Simulation summary

| crystal | symmetry | case | theory | remark | result | observed |
|---|---|---|---|---|---|---|
| tetragonal perovskite TiPbO3 | - | +1.5% uniaxial strain along [110] | PBEsol | - | calculated lowest direct bandgap 2.773 eV | - |
| Sb2S3 | R-3m, No. 166 | -0.75% biaxial strain in the (0001) plane | PBE+D3(BJ) | without LO-TO splitting | highest phonon wavenumber at q = 0 (without LO–TO splitting) 294 cm⁻¹ | - |
| intermetallic Mn6SnBi | P-6m2, No. 187 | -1% biaxial strain in the (11-20) plane | PBE | - | strain along the (11-20) plane normal 0.825 % | - |
| Ge3Si3N8 | Pm | - | PW91 | - | calculated band gap Eg 3.42 eV | - |
| MoWSe2Te2 | P3m1, No. 156 | -0.75% uniaxial strain along [11-20] | GW (G₀W₀@PBE) | - | calculated lowest direct bandgap 1.555 eV | - |
| CoInSn2 | P-6m2 | - | r2SCAN+rVV10 | doubtful | DOS near EF (about ±0.2 eV) 0.671 states/eV per atom | - |
| MoWSe3Te | P3m1, No. 156 | -1.5% uniaxial strain along [11-20] | GW (G₀W₀@PBE) | doubtful | calculated lowest direct bandgap 1.299 eV | - |
| MoSnSSe3 | P3m1, No. 156 | - | PBE+D3(BJ) | - | calculated density 6.241 g/cc; average nearest-neighbor distance ⟨dNN⟩ 2.595 Å; lattice parameter along the a axis 3.479 Å; lattice constant c 12.28 Å; mean distance between the tin site and the 6 closest atoms 2.636 Å | - |
| Sr4SeS3 | Pm-3m, No. 221 | - | PET-OMat-S (machine-learned potential) | - | average volume per atom 28.8 Å³/atom | - |
| ZnHgSTe | R3m, No. 160 | - | LDA | - | elastic constant C44 15.92 GPa; Poisson's ratio (Hill) 0.373; aggregate compressional wave velocity VP 3.780 km s⁻¹; aggregate shear-wave velocity VS 1.703 km s⁻¹; Debye temperature derived from elastic moduli 194.7 K | - |
| intermetallic Mn3Ru3Sn2 | P4mm, No. 99 | - | PBE | - | net magnetization 1.05 μB/atom | - |
| HfGeSiO6 | P2, No. 3 | - | PBE | doubtful | hole effective mass mh* harmonically averaged over directions 2.644 m_e | - |
| monoclinic YLiO2 | - | -2.4% uniaxial strain along [010] | PBEsol | - | lattice parameter along the a axis 6.213 Å; lattice constant b 5.945 Å; lattice constant c 6.328 Å; calculated density 4.185 g/cc; average nearest-neighbor distance ⟨dNN⟩ 1.965 Å; shortest Y–neighbor distance in the first coordination shell 2.191 Å | YLiO2 (P21/c): a = 6.116, b = 6.189, c = 6.197 Å (structure determination, on the paper's own axes); unstrained YLiO2 (phase not stated): density 4.12 g/cm³ |
| L12 Al3Lu | Pm-3m, No. 221 | on the lattice of LuGa3 | PBE | - | average vF 6.876 10⁵ m/s; G_VRH 59.06 GPa; isotropic Young's modulus in the Voigt–Reuss–Hill (VRH) scheme 139.6 GPa; elastic constant C11 150.3 GPa; elastic constant C12 34.52 GPa; elastic constant C44 59.85 GPa | - |
| PbWS2Se2 | Cm | on the lattice of SnWS2Se2 | rVV10 | - | DOS near EF (about ±0.2 eV) 0.299 states/eV per atom | - |
| sodium nickel cobalt arsenide (Na2NiCoAs2) | P-4m2, No. 115 | - | WC | - | net magnetization 0.30 μB/atom | - |